Computed values

1. tungstenite (WS2) (space group P63/mmc, No. 194): GFN1-xTB (tight binding) (remark: doubtful: it relaxed to a cell whose proportions differ from the given one's by over 8%) elastic constant C33 81.80 GPa, elastic constant C44 12.33 GPa, Poisson's ratio (Hill average) 0.256
2. GaBP2 (space group P3m1): r2SCAN meta-GGA elastic constant C33 319.6 GPa, elastic constant C44 68.66 GPa, Poisson's ratio (Hill average) 0.200, Vickers hardness (empirical estimate) 12.80 GPa, longitudinal speed of sound in a polycrystal 7.769 km/s, transverse speed of sound in a polycrystal 4.757 km/s
3. tetragonal InBP2 (space group P-4m2, No. 115): DFT (PBEsol) elastic constant C33 201.2 GPa, elastic constant C44 69.95 GPa, Poisson's ratio (Hill average) 0.267, Vickers hardness (empirical estimate) 8.412 GPa, longitudinal speed of sound in a polycrystal 6.275 km/s, transverse speed of sound in a polycrystal 3.541 km/s
4. rhombohedral LuGaO3 (space group R3c, No. 161): DFT (PBE) elastic constant C33 166.4 GPa, elastic constant C44 58.93 GPa, Poisson's ratio (Hill average) 0.300, longitudinal speed of sound in a polycrystal 5.208 km/s, transverse speed of sound in a polycrystal 2.786 km/s, elastic Debye temperature 407.3 K
5. K2TaNbO6 (space group P4/mmm): DFT-LDA elastic constant C33 470.6 GPa, elastic constant C44 97.88 GPa, Poisson's ratio (Hill average) 0.246, longitudinal speed of sound in a polycrystal 8.006 km/s, transverse speed of sound in a polycrystal 4.647 km/s, elastic Debye temperature 663.0 K
6. body-centered tetragonal ZnO: DFT (PBEsol) elastic constant C33 237.8 GPa, elastic constant C44 37.68 GPa, Poisson's ratio (Hill average) 0.378, longitudinal speed of sound in a polycrystal 5.791 km/s, transverse speed of sound in a polycrystal 2.562 km/s, elastic Debye temperature 371.5 K; vs lab value: ZnO (P63mc): transverse speed of sound 2.84 km/s (293 K), Debye temperature 416 K; ZnO (wurtzite, P63mc): Poisson's ratio 0.353 (Voigt average from measured single-crystal stiffnesses); ZnO (zincite, P63mc): longitudinal speed of sound 6.4 km/s
7. chalcopyrite CuGaTe2 (space group I-42d), on the lattice of CuAlTe2: DFT (PBEsol) elastic constant C33 78.06 GPa, elastic constant C44 35.73 GPa, Poisson's ratio (Hill average) 0.292, longitudinal speed of sound in a polycrystal 3.897 km/s, transverse speed of sound in a polycrystal 2.111 km/s, elastic Debye temperature 234.3 K; vs lab value: unstrained CuGaTe2 (I-42d): longitudinal speed of sound 3.98 km/s (roughly, by ultrasonic pulses), transverse speed of sound 2.115 km/s (polycrystal, ultrasonic pulse-echo); unstrained CuGaTe2 (chalcopyrite, I-42d): Debye temperature 182 K
8. rhombohedral ScAlN2 (space group R-3m, No. 166), on the lattice of InAlN2: DFT-LDA elastic constant C33 453.8 GPa, elastic constant C44 97.61 GPa, Poisson's ratio (Hill average) 0.222, longitudinal speed of sound in a polycrystal 9.063 km/s, transverse speed of sound in a polycrystal 5.421 km/s, elastic Debye temperature 822.4 K
9. tetragonal KLaHfO4 (space group P4/nmm, No. 129): r2SCAN meta-GGA elastic constant C33 130.4 GPa, elastic constant C44 37.13 GPa, Poisson's ratio (Hill average) 0.301, longitudinal speed of sound in a polycrystal 4.973 km/s, transverse speed of sound in a polycrystal 2.655 km/s, elastic Debye temperature 352.5 K
10. LiYS2 (space group R-3m): DFT (PBEsol) elastic constant C33 77.51 GPa, elastic constant C44 24.46 GPa, Poisson's ratio (Hill average) 0.242, longitudinal speed of sound in a polycrystal 5.327 km/s, transverse speed of sound in a polycrystal 3.107 km/s, elastic Debye temperature 380.5 K
11. wurtzite ZnS (space group P63mc, No. 186), started as wurtzite: DFT (PBEsol) elastic constant C33 172.7 GPa, elastic constant C44 30.09 GPa; vs lab value: C33 138 GPa (single crystal, ultrasonic), C44 28.6 GPa
12. wurtzite GaP (space group P63mc): DFT (PBEsol) elastic constant C33 184.8 GPa, elastic constant C44 40.34 GPa, Poisson's ratio (Hill average) 0.260, Vickers hardness (empirical estimate) 7.474 GPa, longitudinal speed of sound in a polycrystal 6.137 km/s, transverse speed of sound in a polycrystal 3.493 km/s; vs lab value: GaP (F-43m): Poisson's ratio 0.305 (298 K), longitudinal speed of sound 6.3 km/s, transverse speed of sound 3.75 km/s; GaP (zincblende, F-43m): Knoop hardness 945 kgf/mm², or 9.27 GPa
13. trigonal CsRbCl2 (space group P-3m1, No. 164): DFT (PBE) elastic constant C33 27.85 GPa, elastic constant C44 7.47 GPa
14. trigonal ZnSiN2 (space group P3m1, No. 156): DFT (PBEsol) elastic constant C33 401.5 GPa, elastic constant C44 73.01 GPa, Poisson's ratio (Hill average) 0.281, longitudinal speed of sound in a polycrystal 8.005 km/s, transverse speed of sound in a polycrystal 4.421 km/s, elastic Debye temperature 670.8 K
15. ScN (space group P63mc), on the lattice of InN: DFT (PBEsol) elastic constant C33 127.7 GPa, elastic constant C44 58.60 GPa, Poisson's ratio (Hill average) 0.277, longitudinal speed of sound in a polycrystal 7.316 km/s, transverse speed of sound in a polycrystal 4.065 km/s, elastic Debye temperature 540.9 K; vs lab value: unstrained ScN (Fm-3m): Debye temperature 721 K
16. trigonal SnSi5 (space group P3m1, No. 156), on the lattice of GeSi5: r2SCAN meta-GGA elastic constant C33 222.3 GPa, elastic constant C44 51.25 GPa, Poisson's ratio (Hill average) 0.294, longitudinal speed of sound in a polycrystal 7.376 km/s, transverse speed of sound in a polycrystal 3.982 km/s, elastic Debye temperature 483.5 K
17. rhombohedral BAlAsBi (space group R3m, No. 160): DFT (PBEsol) elastic constant C33 165.5 GPa, elastic constant C44 36.27 GPa
18. SiGe (space group P3m1): DFT (PBEsol) elastic constant C33 176.8 GPa, elastic constant C44 45.63 GPa, Poisson's ratio (Hill average) 0.239, Vickers hardness (empirical estimate) 7.765 GPa, longitudinal speed of sound in a polycrystal 6.199 km/s, transverse speed of sound in a polycrystal 3.632 km/s
19. tetragonal AuIn (space group P4/mmm, No. 123), started as Cmmm: DFT (PBEsol) elastic constant C33 140.4 GPa, elastic constant C44 19.15 GPa, Poisson's ratio (Hill average) 0.421, longitudinal speed of sound in a polycrystal 3.123 km/s, transverse speed of sound in a polycrystal 1.152 km/s, elastic Debye temperature 143.2 K
20. WTiS2Se2 (space group P3m1): GFN1-xTB (tight binding) (remark: doubtful: it relaxed to a cell whose proportions differ from the given one's by over 8%) elastic constant C33 86.15 GPa, elastic constant C44 3.57 GPa, Poisson's ratio (Hill average) 0.336
21. tetragonal InGa2PSb2 (space group I-4m2, No. 119): r2SCAN meta-GGA elastic constant C33 91.43 GPa, elastic constant C44 39.24 GPa, Poisson's ratio (Hill average) 0.264, Vickers hardness (empirical estimate) 4.924 GPa, longitudinal speed of sound in a polycrystal 4.383 km/s, transverse speed of sound in a polycrystal 2.482 km/s
22. hexagonal Mo3ZrS8 (space group P-6m2, No. 187): GFN1-xTB (tight binding) (remark: doubtful: it relaxed to a cell whose proportions differ from the given one's by over 8%) elastic constant C33 79.29 GPa, elastic constant C44 5.92 GPa, Poisson's ratio (Hill average) 0.327
23. trigonal Se (space group P3221): DFT (PBEsol) elastic constant C33 103.1 GPa, elastic constant C44 38.26 GPa, Poisson's ratio (Hill average) 0.226, longitudinal speed of sound in a polycrystal 3.178 km/s, transverse speed of sound in a polycrystal 1.892 km/s, elastic Debye temperature 216.0 K; vs lab value: C33 83.6 GPa (at room temperature, on a single crystal), C44 14.9 GPa (hexagonal, single crystal, 300 K), Poisson's ratio 0.27 (trigonal, isotropic value calculated from elastic data), longitudinal speed of sound 3350 m/s (293 K), Debye temperature 151.7 K (hexagonal, calorimetric, low-temperature limit, below 4 K); Se (amorphous): transverse speed of sound 0.96 km/s (290 K)
24. Janus SnSSe (space group P3m1, No. 156): PBE+D3(BJ) elastic constant C33 31.15 GPa, elastic constant C44 10.96 GPa